In experiments on unstrained LaCl3 (P63/m), the band gap is 7.0 eV. HSE06 hybrid DFT predicts that hexagonal LaCl3 (-3% biaxial strain in the (0001) plane) has a calculated electronic band gap of 5.91 eV. PET-OMAD-S (machine-learned potential) predicts that α-GeTe (-2% biaxial strain in the (0001) plane) has a frequency of the lowest Γ-point optical mode (negative values denote imaginary frequencies) of 95.34 cm^-1. Experiment gives unstrained CdZnSe2 (alloy, F-43m) a band gap of 2.1 eV (experimental value quoted from Adachi's 2009 compilation). HSE03 gives CdZnSe2 in P3m1 (on the lattice of MgZnSe2) a calculated minimum direct band gap of 1.737 eV. RPBE+D3 predicts that SnMgP in P4/nmm has a mean atomic volume of 22.5 Å^3/atom. Experimentally, SnTe (Fm-3m) has a = 6.327 Å (cubic, 298 K) and a density of 6.5 g/cm³. DFT (PBEsol) gives beta-SnTe an a of 6.266 Å, a mass per unit volume of 6.649 g cm⁻³, an average nearest-neighbor distance of 3.133 Å and a mean nearest-neighbour (NN) distance of tin for a coordination number of 6 of 3.133 Å. DFT (PBEsol) predicts that PtAl2 in P-3m1 has a DOS near EF (about ±0.2 eV) of 0.344 states/eV per atom, a mean carrier speed at the Fermi energy of 7.106 10⁵ m/s, a ħω_p (directional average) of 6.432 eV, a ħω_p,ab of 6.109 eV, a Drude plasma frequency for light polarized along c of 7.032 eV and a direction-averaged resistivity scaling figure of merit (ρ0λ) of 10.70 10⁻¹⁶ Ω m². Experiment gives unstrained HfAl3 (I4/mmm) a band gap of 0 eV (metallic, no gap). LAK predicts that HfAl3 in Pm-3m (on the lattice of HfIr3) has a calculated electronic band gap of 0.00 eV. DFT (PBEsol) predicts that Ru3Ti in I4/mmm has a formation energy from the elements of -0.15 eV per atom.